Q: What does vdW-DF3-opt2 give for HfTe5 [Cmcm]?
A: The volume per atom is 33.0 Å^3/atom.
Experimentally, it has a volume of 32.95 Å³/atom (diffraction).

Q: What does DFT (PBEsol) give for the (-211) surface of Fe13Ge2 [P-1]?
A: The E_surf is 2.54 J m-2.

Q: What does r2SCAN+rVV10 give for Cs3(CO3)F [R-3c]?
A: The bulk modulus K is 28 GPa.

Q: What does DFT (r2SCAN) give for Sc2Mn3Ir [C2/m]?
A: The noncollinear stabilization energy relative to the most stable collinear configuration is 0.0 meV per magnetic atom, the energy gain of noncollinear order at fixed geometry is 0.0 meV per magnetic atom, the energy lowering from the most stable planar or collinear to a non-coplanar spin structure is 0.0 meV per magnetic atom, the stabilization energy of the most stable spin configuration found, collinear or not, relative to the trial's own configuration is 0.0 meV per magnetic atom, the net magnetisation per magnetic atom with non-collinear spins allowed is 0.78 μB and the net magnetization μ₀M with unconstrained spin directions is 0.28 T.